formula, space group, case, functional, remark, highest phonon wavenumber at q = 0 (without LO–TO splitting) [cm⁻¹], lab value
AlInS₂, Pnma, -, PET-OMat-S (machine-learned potential), without LO-TO splitting, 554, -
In₄S₄SeTe, Imm2, -, MACE-MPA-0+D3(BJ) (machine-learned potential), without LO-TO splitting, 339, -
wurtzite CdTe, -, sheared by +4.5% between the [112̄0] and [11̄00] axes, PET-OMat-S (machine-learned potential), without LO-TO splitting, 135, unstrained CdTe (F-43m): highest zone-centre phonon = 141 cm⁻¹ (Raman scattering)
Be₂CdS₅Zn₂, R3m, -, DFT (r2SCAN), without LO-TO splitting, 632, -